First-principles data

Formula	Symmetry	Theory	Result	experimental value
O6SbSr2Y	Fm-3m	r2SCAN, of the electrons alone, at long wavelengths	birefringence δ 0.000; n 1.920	-
diindium trisulfide	Pbcn	a learned potential, quasi-harmonic to first order, on a structure that the potential relaxed and DFT didn't	MLIP-predicted c-axis CTE at 300 K 5.9 ×10⁻⁶ K⁻¹	In2S3 (tetragonal beta, ordered-vacancy defect spinel, I41/amd): linear thermal expansion coefficient 6.7 10⁻⁶/K (along c, 309 to 704 K, temperature-dependent synchrotron powder XRD)